Calculated properties

r²SCAN run on K₂CdC₄N₄ (space group Fd3̄m) finished: polycrystalline shear modulus G = 3.19 GPa, Young's modulus of a randomly oriented polycrystal = 9.00 GPa, isotropic Poisson's ratio = 0.412, elastic constant C11 = 22.1 GPa, elastic constant C12 = 14.4 GPa, elastic constant C13 = 14.4 GPa
r²SCAN run on Mn3Al2Si3O12 (space group Ia-3d) finished: polycrystalline shear modulus G = 94.4 GPa, Young's modulus of a randomly oriented polycrystal = 241 GPa, isotropic Poisson's ratio = 0.276, elastic constant C11 = 309 GPa, elastic constant C33 = 309 GPa, elastic constant C44 = 92.5 GPa; vs observed: shear modulus 93.35 GPa (garnet, 298 K, Hill average from single-crystal constants, resonance), Poisson's ratio 0.274 (garnet, single crystal, 298 K, Hill average of single-crystal constants, resonance), C11 310 GPa (295 K, Brillouin scattering), C44 95 GPa (295 K, Brillouin scattering)
rev-vdW-DF2 run on YbAgGe (space group P-62m) finished: polycrystalline shear modulus G = 33.6 GPa, Young's modulus of a randomly oriented polycrystal = 87.6 GPa, isotropic Poisson's ratio = 0.302, elastic constant C11 = 109 GPa, elastic constant C12 = 48.2 GPa, elastic constant C13 = 62.4 GPa; vs observed: C11 61.8 GPa (ZrNiAl type, single crystal, 4.2 K, ultrasonic phase comparison)
vdW-DF-cx run on delafossite CoPdO2 (space group R-3m) finished: polycrystalline shear modulus G = 89.3 GPa, Young's modulus of a randomly oriented polycrystal = 237 GPa, isotropic Poisson's ratio = 0.325, elastic constant C11 = 334 GPa, elastic constant C12 = 134 GPa, elastic constant C13 = 149 GPa
OFR2 run on rock-salt YbS (space group Fm-3m) finished: polycrystalline shear modulus G = 57.6 GPa, Young's modulus of a randomly oriented polycrystal = 136 GPa, isotropic Poisson's ratio = 0.185, elastic constant C11 = 193 GPa, elastic constant C12 = 11.9 GPa, elastic constant C13 = 11.9 GPa
r2SCAN0 run on ZrSiS (space group P4/nmm) finished: polycrystalline shear modulus G = 105 GPa, Young's modulus of a randomly oriented polycrystal = 253 GPa, isotropic Poisson's ratio = 0.206, elastic constant C11 = 299 GPa, elastic constant C12 = 69.6 GPa, elastic constant C13 = 78.4 GPa
GGA-PBEsol run on cerium rhodium arsenide (CeRhAs) (space group Pnma) finished: polycrystalline shear modulus G = 34.3 GPa, Young's modulus of a randomly oriented polycrystal = 92.4 GPa, isotropic Poisson's ratio = 0.347, elastic constant C11 = 77.8 GPa, elastic constant C12 = 73.1 GPa, elastic constant C13 = 101 GPa
PBE0 run on Nb4AlC3 (space group P63/mmc) finished: polycrystalline shear modulus G = 165 GPa, Young's modulus of a randomly oriented polycrystal = 403 GPa, isotropic Poisson's ratio = 0.218, elastic constant C11 = 474 GPa, elastic constant C12 = 127 GPa, elastic constant C13 = 147 GPa; vs observed: shear modulus 127 GPa, Young's modulus 306 GPa, Poisson's ratio 0.2 (413 MAX phase)